Calculated properties

At the r2SCAN level, AlZnSbTe (R3m) shows a conduction-band effective mass of 0.14 m_0. According to r²SCAN+D4, Na2TlBiBr6 (R3) has a conduction-band effective mass of 1.26 m_0. According to LDA, TiGeO4 (Cmmm) has a volume per atom of 9.7 Å^3/atom. At the PBEsol level, A15 IrTi3 (Pm-3n) (biaxially strained by +3.6% in the (001) plane) (remark: without LO-TO splitting) shows an ω_max(Γ) of 336 cm⁻¹. According to rigid-ion Morse (force field), Sr2TiSnO6 (C2/m) (remark: doubtful) has a volume per atom of 12.7 Å^3/atom. At the PET-OMAD-S (machine-learned potential) level, Cd2SrBr5Cl (Cm) (remark: without LO-TO splitting) shows an ω_max(Γ) of 192 cm⁻¹. According to r2SCAN, ordered Zr0.5Ti0.5TaGe (I4mm) has a volume per atom of 17.9 Å^3/atom. At the PBEsol level, SnNi2Ag (P4/mmm) shows a direction-averaged ρλ of 9.905 10⁻¹⁶ Ω m², a resistivity–mean free path product in the basal plane of 9.868 10⁻¹⁶ Ω m², a ρ × λ parallel to the c axis of 9.980 10⁻¹⁶ Ω m², a Voigt-Reuss-Hill Poisson ratio ν_VRH of 0.368, an isotropic aggregate V_P of 4.640 km/s and a speed of sound (shear waves, polycrystal) of 2.120 km/s. According to vdW-DF-C09, V2TiW3C6 (P3m1) has a mean density of states in a window of roughly ±0.4 eV centred on E_F of 0.486 states/eV per atom. At the r2SCAN level, GaCd2LiTe4 (I-42m) (3 GPa) (remark: without LO-TO splitting) shows an ω_max(Γ) of 358 cm⁻¹. At the r²SCAN+D3(BJ)-ATM level, TiO2(B) (C2/m) (+0.75% shear strain between [001] and [010]) shows a calculated minimum direct band gap of 3.400 eV. Measurements on unstrained TiO2 (anatase, I41/amd) find a smallest direct gap of 3.98 eV (experiment quoted from earlier work). At the optB86b-vdW level, ordered In0.5Sc0.5N (I-42d) shows a volume per atom of 15.1 Å^3/atom. According to r2SCAN, Al3In4P2Sb5 (R3m) (in the In4Al3As2Sb5 lattice) has a mean NN distance of 2.652 Å and an average distance from the P site to its 4 nearest neighbors of 2.609 Å. According to PBEsol, AgCo2MnN (P4/mmm) has a second-order elastic constant C13 of 104.9 GPa, a second-order elastic constant C33 of 280.1 GPa, a second-order elastic constant C44 of 62.99 GPa, a highest spin magnetic moment among all atomic sites of 2.705 μ_B, a Voigt-Reuss-Hill Poisson ratio ν_VRH of 0.310 and an isotropic aggregate V_P of 5.769 km/s. At the r2SCAN level, tetragonal rutile tin dioxide (uniaxial strain ∥ [001]: +3.6%) shows a volume per atom of 12.3 Å^3/atom. In experiments on unstrained SnO2 (P42/mnm), the volume is 11.91 Å³/atom (diffraction). At the PBEsol+SOC level, K2FeGeTe4 (I-42m) (-1% uniaxial strain along [001]) shows a net magnetization of 0.50 μB/atom. At the r2SCAN level, BaKSF (P4/nmm) shows a conduction-band effective mass of 0.89 m_0. According to r²SCAN+D3(BJ)+SOC, CuPtW (P4/nmm) (biaxially strained by +1% in the (110) plane) has a mean density of states in a window of roughly ±0.2 eV centred on E_F of 0.422 states/eV per atom, a strain energy per atom of 2.219 meV/atom and a mean biaxial stress (tension positive) of 2.485 GPa. At the PBEsol+DMFT level, SnAlMn (Pnma) shows a maximum dynamically screened moment of a d shell in the paramagnetic state of 0.522 μ_B and a largest instantaneous d-shell moment m_inst of 1.964 μ_B. At the r2SCAN level, Sn3GeRuP4 (P1) shows a calculated band gap E_g of 0.88 eV. At the PBEsol level, Ag4BaSb2 (R-3m) (in the SrAg4Sb2 lattice) shows a mean density of states in a window of roughly ±0.2 eV centred on E_F of 0.175 states/eV per atom. At the HSE06 level, Co8Pd (I4/mmm) (biaxially strained by +1% in the (001) plane) (remark: doubtful: it relaxed to a cell whose proportions differ from the given one's by over 8%) shows a net magnetization of 1.83 μB/atom. At the HSE06 level, hexagonal zinc telluride (P6_3mc) shows a calculated minimum direct band gap of 2.265 eV. When ZnTe (P63mc) is measured, the band gap is 2.3 eV (nanostructure, micro-photoluminescence of single nanowires at room temperature). At the PBEsol level, Y2InSc3O6 (C2/m) shows a calculated band gap E_g of 0.00 eV.